{"formula": "GeSi₃", "sg": "P2/m", "measured": "Si0.75Ge0.25 (diamond-type random alloy, Fd-3m): highest zone-centre phonon = 502 cm⁻¹ (film, 300 K, Raman scattering)", "xc": "r2SCAN", "remark": "without LO-TO splitting", "top zone-centre optical mode [cm^-1]": 503}
{"formula": "Ta2C", "sg": "P-31m", "xc": "r2SCAN", "remark": "without LO-TO splitting", "top zone-centre optical mode [cm^-1]": 681}
{"formula": "V-Au compound V₈Au", "sg": "I4/mmm", "xc": "PBEsol", "remark": "without LO-TO splitting", "top zone-centre optical mode [cm^-1]": 342}
{"formula": "CsKPdGe₂ (cesium potassium palladium germanide)", "sg": "P6̄m2", "xc": "LDA", "remark": "without LO-TO splitting", "top zone-centre optical mode [cm^-1]": 389}
{"formula": "Sr₂LaFeO₆ (strontium lanthanum iron oxide)", "sg": "Fm3̄m", "xc": "HSE06", "remark": "not the ground state; without LO-TO splitting", "top zone-centre optical mode [cm^-1]": 753}
{"formula": "Pd-Ni-Tl compound PdNi₂Tl", "sg": "P4/mmm", "xc": "HSE06", "remark": "doubtful; without LO-TO splitting", "top zone-centre optical mode [cm^-1]": 183}
{"formula": "Ag2ZnI4", "sg": "I-4", "xc": "GFN1-xTB (tight binding)", "remark": "without LO-TO splitting", "top zone-centre optical mode [cm^-1]": 160}
{"formula": "CdZn4S3Se2", "sg": "R3m", "xc": "PET-OMAD-S (machine-learned potential)", "remark": "without LO-TO splitting", "top zone-centre optical mode [cm^-1]": 329}
{"formula": "BeHgS₂ (beryllium mercury sulfide)", "sg": "P4̄m2", "xc": "PET-MAD-S 1.6 (machine-learned potential)", "remark": "without LO-TO splitting", "top zone-centre optical mode [cm^-1]": 548}
{"formula": "Mg-Ir-Ru-In compound Mg₃Ir₂RuIn₃", "sg": "P6̄2m", "xc": "PBEsol", "remark": "without LO-TO splitting", "top zone-centre optical mode [cm^-1]": 296}
{"formula": "Hf₂ZnN (hafnium zinc nitride)", "sg": "R3̄m", "case": "biaxially strained by +2.4% in the (0001) plane, cell otherwise fixed", "xc": "PBEsol", "remark": "without LO-TO splitting", "top zone-centre optical mode [cm^-1]": 511}
{"formula": "Ga3AlSb3As", "sg": "Pm", "xc": "PBEsol", "remark": "without LO-TO splitting", "top zone-centre optical mode [cm^-1]": 330}